We ran PBE on Zn substituting for In (next to 6 Sb) in InSb (Cmcm) (1 in 12) and found that its density of states within about 0.4 eV of the Fermi energy is 0.405 states/eV per atom.

We ran PBE on a (10-10)-oriented trigonal AlGa2N3 surface (P-3m1, #164) (7.7 Å thick film) and found that its specific surface energy is 2.70 J/m².

We ran r2SCAN on a substitutional zinc impurity at the aluminum site (site 1 of 4) in triclinic Al4AsGaSb4 (P1, #1) (site fraction 1/12) and found that its lattice constant a is 4.271 Å, its lattice parameter b is 6.075 Å, its c-axis lattice parameter is 11.36 Å, its doped-site bond distance d_avg, averaged over the 4 nearest neighbours is 2.582 Å and its volume change per atom is -0.372 %.

When a (11-20)-oriented hexagonal BaS surface (P6_3/mmc, #194) (4.4 Å thick film) is calculated with PBE, the electron affinity (EA) is 2.23 eV. Experimentally, BaS (cubic, Fm-3m) has an electron affinity of 0.84 eV (800 K).

When an ultrathin sheet of rhombohedral CdCl2 (R-3m, #166) (2-layer stack) is calculated with LDA, the calculated bandgap energy is 3.48 eV. Experimentally, bulk CdCl2 (R-3m) has a band gap of 6.4 eV (single crystal, near-normal-incidence reflectance).

When a neutral nitrogen vacancy defect (next to 4 Ga) in tetragonal ordered In0.2Ga0.8N (I-4, #82) (30-site supercell, all Δμ = 0 relative to the elemental phases) is calculated with SCAN (remark: doubtful: it includes the strain energy of another functional's geometry), the E_f is 4.11 eV.

When a (0001)-oriented α-quartz-type BeF2 surface (7.0 Å thick film) is calculated with PW91, the electron affinity (EA) is 2.51 eV.

When the (110) surface of Ru2PtNi (Pmmm) (6.5 Å film) is calculated with optB88-vdW, the density of states within about 0.2 eV of the Fermi energy is 1.578 states/eV per atom.

When monoclinic S2Si (P2_1/c, #14) is calculated with r²SCAN+rVV10, the volume per atom is 22.9 A^3/atom. In experiments on S2Si (I-42d), the volume is 21.34 Å³/atom (diffraction).

We ran PBEsol on a (001) film of Ti3O5 (about 10 Å thick, with V for the outermost Ti) and found that its net magnetic moment μ is 0.32 μB per atom.

When a (100)-oriented orthorhombic CN4Si2 surface (Aea2, #41) (13.8 Å thick film) is calculated with PBE, the electron affinity (EA) is 2.80 eV.

When a substitutional zinc impurity at the germanium site in orthorhombic GeSiTi (F222, #22) (site fraction 1/12) is calculated with PBE, the substitution energy is 0.63 eV.

When rhombohedral PbSe2Sn (R-3m, #166) is calculated with PBEsol, the volume per atom is 27.4 A^3/atom.

When a (110)-oriented monoclinic C5Nb6 surface (9.0 Å thick film) is calculated with PBE (remark: doubtful: it includes the strain energy of another functional's geometry), the specific surface energy is 2.70 J/m².

We ran LDA on a neutral interstitial hydrogen atom in trigonal ordered MoSe1.5Te0.5 (P3m1, #156) (24-site supercell, all Δμ = 0 relative to the elemental phases) (remark: doubtful: it includes the strain energy of another functional's geometry) and found that its E_f is 0.78 eV.

We ran LDA (VWN) on an ultrathin sheet of trigonal PtS2 (P-3m1, #164) (3-layer stack) and found that its conduction-band effective mass is 0.35 m0.

When WMoN2 (P3m1) is calculated with r2SCAN, the density of states within about 0.4 eV of the Fermi energy is 0.646 states/eV per atom.

When a neutral interstitial copper atom in monoclinic AgFeMo2O8 (P2, #3) (simulation box of 24 atoms) is calculated with HSE06 (remark: not the ground state; doubtful), the calculated widest band gap in the vicinity of the Fermi level is 0.930 eV.

When a (11-20)-oriented LiNbO3-type GeO3Zn surface (R3c, #161) (10.1 Å thick film) is calculated with PBEsol, the avg. NN distance r_NN is 1.850 Å, the film thickness (nucleus to nucleus) is 9.736 Å and the shortest interatomic distance d_min is 1.725 Å.

We ran PET-MAD-S 1.6 (machine-learned potential) on a neutral Ta interstitial in TaNbC (P3m1) (27-atom cell, from the pure elements) and found that its E_f is 8.41 eV.

When a (11-20)-oriented rhombohedral N2NaTa surface (R-3m, #166) (7.8 Å thick film) is calculated with HSE06@PBE, the calculated minimum direct band gap is 2.091 eV.

We ran PBE on the (010) surface of FeAsS (P21/c) (11.2 Å film) (remark: doubtful: it includes the strain energy of another functional's geometry) and found that its specific surface energy is 1.18 J/m².

When a (11-20)-oriented trigonal ordered AlP0.5Sb0.5 surface (P3m1, #156) (6.1 Å thick film) is calculated with PBEsol, the electron affinity (EA) is 4.64 eV.

We ran rev-vdW-DF2 on a sheet of PbSe (Cmcm) (1 layer) and found that its energy of cleavage is 0.43 J/m².

When a (11-20)-oriented rhombohedral As2Ga2In3P3 surface (R3m, #160) (4.1 Å thick film) is calculated with r2SCAN, the electron affinity (EA) is 3.59 eV.

When the (100) facet of argutite (GeO2) (11.1 Å thick film) is calculated with HSE06@PBE, the ionisation energy is 9.81 eV.

We ran SevenNet-0 (machine-learned potential) on O substituting for N (next to 2 Hf and 4 Sc) in HfSc3N4 (Pm-3m) (1 in 16) and found that its substitution energy is -2.11 eV.

We ran SCAN on Nb3Ir (Pm-3n) and found that its density of states within about 0.4 eV of the Fermi energy is 0.636 states/eV per atom.

We ran PET-OMat-S (machine-learned potential) on hexagonal Co2Pd (P6_3/mmc, #194) and found that its formation energy per atom is 0.20 eV atom⁻¹.

When a (11-20)-oriented rhombohedral Al2CS surface (R3m, #160) (6.8 Å thick film) is calculated with PBE, the electron affinity (EA) is 4.04 eV.

When monoclinic ordered SnS1.5Se0.5 (Cm, #8) is calculated with MACE-MPA-0+D3(BJ) (machine-learned potential), the volume per atom is 23.0 A^3/atom.

We ran r²SCAN+D3(BJ) on W5S4Se2Te4 (Cm) and found that its formation energy per atom is -0.52 eV atom⁻¹.